Computed values

Calculations on SC16 gallium arsenide (Pa-3, #205) (+2.4% biaxial strain in the (001) plane) with HSE yield a V/N of 22 Å³ per atom. Experimentally, unstrained GaAs (F-43m) has a volume of 22.59 Å³/atom (diffraction).
Calculations on ordered NbPtS3Te0.5Se0.5 (Cm, #8) with vdW-DF yield a mean density of states in a window of roughly ±0.4 eV centred on EF of 0.384 states/eV per atom.
Calculations on ordered Al0.5Ga0.5B2 (Fmm2, #42) with HSE (remark: doubtful: it includes the strain energy of another functional's geometry) yield an E_f of 0.2 eV atom⁻¹.
Calculations on InGa4AlN6 (P3) (-0.5% uniaxial strain along [0001]) with r²SCAN yield a V/N of 12 Å³ per atom.
With GGA-PBEsol, we obtain for Cu2Sb-type manganese aluminum germanide (P4/nmm, #129) (+1% uniaxial strain along [100]) a mean density of states in a window of roughly ±0.2 eV centred on EF of 0.564 states/eV per atom, a spin polarization near the Fermi level of -46.77 %, a largest on-site spin moment of 1.794 Bohr magnetons, an E_strain of 0.448 meV per atom and a stress along the uniaxial loading direction (positive for tension) of 1.096 GPa. Experimentally, unstrained MnAlGe (Cu2Sb type, P4/nmm) has an ordered moment of 1.7 μB (for Mn, M(I) site).
With GGA-PBEsol, we obtain for In6PbSr2 (P-3m1, #164) a theoretical energy band gap of 0.0 eV.
Calculations on W4SO7 (R3) with GGA-PBEsol yield a V/N of 11 Å³ per atom.
Calculations on ordered In0.5Ga0.5Sb (P4/mmm, #123) (+2% uniaxial strain along [110]) with PET-OMat-S (machine-learned potential) yield a V/N of 27 Å³ per atom.
Calculations on Al2In4Y3 (C2/m, #12) with HSE yield an E_f of -0.5 eV atom⁻¹.
With PBEsol+DMFT, we obtain for Co3Si (P63/mmc, #194) (+3% uniaxial strain along [1-100]) a theoretical energy band gap of 0.0 eV. In the lab, unstrained Co3Si (phase not stated) shows a band gap of 0 eV (metallic, no gap).
With r²SCAN, we obtain for barium cuprate (Cmmm, #65) (+0.8% uniaxial strain along [010]) a V/N of 15 Å³ per atom.
Calculations on CaFe3O4 (Pm-3m) (spins parallel) with GGA-PBEsol yield a mean density of states in a window of roughly ±0.2 eV centred on EF of 0.693 states/eV per atom, a spin polarization near the Fermi level of -99.64 % and a largest on-site spin moment of 3.431 Bohr magnetons.
Calculations on Ba2IrNiZn6 (R-3m, #166) (-1% uniaxial strain along [1-100]) with GGA-PBEsol yield a V/N of 21 Å³ per atom.
Calculations on rutile manganese dioxide with HSE yield an E_f of -1.6 eV atom⁻¹. When MnO2 (P42/mnm) is measured, the formation enthalpy is -124.2 kcal/mol (pyrolusite, 298 K).
With vdW-DF3-opt1, we obtain for La2MgSe6Si (R-3, #148) a theoretical minimum direct band gap of 0.606 eV.
With PBEsol+DMFT, we obtain for HfRuRhIn (P4/nmm) a largest screened d-shell local moment in the paramagnetic phase of 0.047 Bohr magnetons, a highest instantaneous on-site magnetic moment of the d electrons of 1.443 Bohr magnetons and a quasiparticle mass enhancement 1/Z of 1.086.